At the r2SCAN+D3(BJ) level, ReSSe (space group P$\bar{3}$m1) (ε$_{biax}$ = +2% in the (0001) plane) shows a lattice parameter a of 3.280 Å, a c-axis length of 12.31 Å, a theoretical density of 8.608 g/cm³, an average nearest-neighbor distance of 2.428 Å, a shortest S–X distance (X in the first shell) of 2.368 Å and a maximum first-shell bond length around sulfur of 2.368 Å.
At the r2SCAN meta-GGA level, MgCuO2 (space group R-3m) shows a density of states at the Fermi level of 1.009 states/eV per atom, an avg. Fermi velocity v$_F$ of 1.162 10⁵ m/s, a spin polarisation of the electronic states near the Fermi level of -100 % and a largest atomic spin magnetic moment of 0.657 μ_B.
At the GGA-PBEsol level, Co3Ir2Si10 (space group C2/m) shows a ΔH$_f$ of -0.55 eV atom⁻¹.
According to WC, ZrO2 (space group P42/nmc) has a volume of 11.2 Å³/atom. As measured, it has a volume of 11.16 Å³/atom (diffraction).
According to r2SCAN meta-GGA, SnGeC4 (space group P3m1) has a volume of 11.4 Å³/atom.
According to GGA-PBEsol, O$_2$PbSeSn (space group I4mm) (pressure: 3 GPa) has a volume of 16.7 Å³/atom.
At the HSE06@PBE level, AgLi$_2$Sb (space group Cmcm) (ε$_{biax}$ = +0.8% in the (001) plane) shows a calculated lowest direct band-gap energy E$_{dir}$ of 0.620 eV.
At the revPBE+D3(BJ) level, GaAl4BN6 (space group Cm) (at 9 GPa) shows a calculated E$_{gap}$ of 3.75 eV.
At the PW91 level, Al2PAs (space group Cm) shows a calculated lowest direct band-gap energy E$_{dir}$ of 1.756 eV.
At the TPSS level, Pd3Ni3GeSi2 (space group P-6) shows an electronic density of states near the Fermi level (within about 0.2 eV) of 0.258 states/eV per atom.
At the r2SCAN meta-GGA level, monoclinic Cu$_2$S$_3$Sn shows a volume of 20.0 Å³/atom. As measured, it has a volume of 20.06 Å³/atom (293 K, diffraction).
According to r2SCAN+rVV10, HfSe$_4$Ti (space group P$\bar{3}$m1) has a volume of 23.7 Å³/atom.
According to rev-vdW-DF2, S$_3$SeSnZr (space group P3m1) ((0001)-plane biaxial strain: +1.5%, cell clamped out of plane) has a calculated E$_{gap}$ of 0.53 eV.
According to GGA-PBE, CdMnO$_2$ (space group R$\bar{3}$m) (remark: not the ground state) has a ΔH$_f$ of -1.14 eV atom⁻¹.
According to revPBE, double perovskite Ba$_2$MoNiO$_6$ (remark: not the ground state) has a magnetic moment per atom of 0.20 Bohr magnetons per atom.
At the GGA-PBE level, AgIn$_2$ (space group I4/mmm) (pressure: 0.5 GPa) shows a volumetric strain of -1.027 %.